First-principles data

Compound, Space group, observed, Theory, Remark, Bulk modulus [GPa]
Re2C, P63/mmc, bulk modulus 405 GPa (powder XRD under compression), "PBEsol, Reuss's bound at 300 K, on the crystal relaxed again in that", -, 417
skutterudite CoAs3, -, bulk modulus 101 GPa (skutterudite), "PET-OMat, Reuss's bound at 300 K, on a structure that the potential relaxed and DFT didn't", -, 109
LiN3, C2/m, bulk modulus 19.1 GPa (equation of state), revPBE+D3, -, 41
orthorhombic BiMn2O5, "Pbam, No. 55", bulk modulus 138 GPa (synchrotron powder XRD in diamond anvil cell), revPBE+D3, D3 may have made this false, 141
NaCrSi2O6, C2/c, "bulk modulus 127.5 GPa (single crystal, single-crystal X-ray P-V data to 9.28 GPa)", PBEsol, -, 123
orthorhombic K2SO4, "Pnma, No. 62", -, vdW-DF3-opt2, -, 36
cubic PrFe4P12, "Im-3, No. 204", -, optB88-vdW, -, 149
rock-salt BaO, "Fm-3m, No. 225", "bulk modulus 66.2 GPa (halite, 298 K, isothermal, K' fixed at 5.7)", rev-vdW-DF2, -, 75
rhombohedral Sb, -, bulk modulus 41.1 GPa (298 K), "HSEsol, Reuss's bound, as under hydrostatic pressure", -, 41
BaB6, Pm-3m, -, vdW-DF2, -, 139
zinc-blende InAs, -, bulk modulus 58 GPa (cubic), rev-vdW-DF2, -, 51
perovskite KTaO3, -, "bulk modulus 235 GPa (cubic perovskite, adiabatic)", BEEF-vdW, -, 182
wurtzite BeO, -, "bulk modulus 224.4 GPa (wurtzite, 298 K, adiabatic, Hill average from single-crystal constants, ultrasonic pulse)", PBEsol, -, 218
wurtzite ZnO, -, "bulk modulus 139 GPa (wurtzite, low-temperature limit)", AM05, -, 140
cubic BaF2, Fm-3m, bulk modulus 58.1 GPa (adiabatic), B3LYP, -, 55
calcite-type CdCO3, -, "bulk modulus 98 GPa (powder, 295 K, X-ray P-V data to 7.3 GPa)", vdW-DF3-opt2, -, 101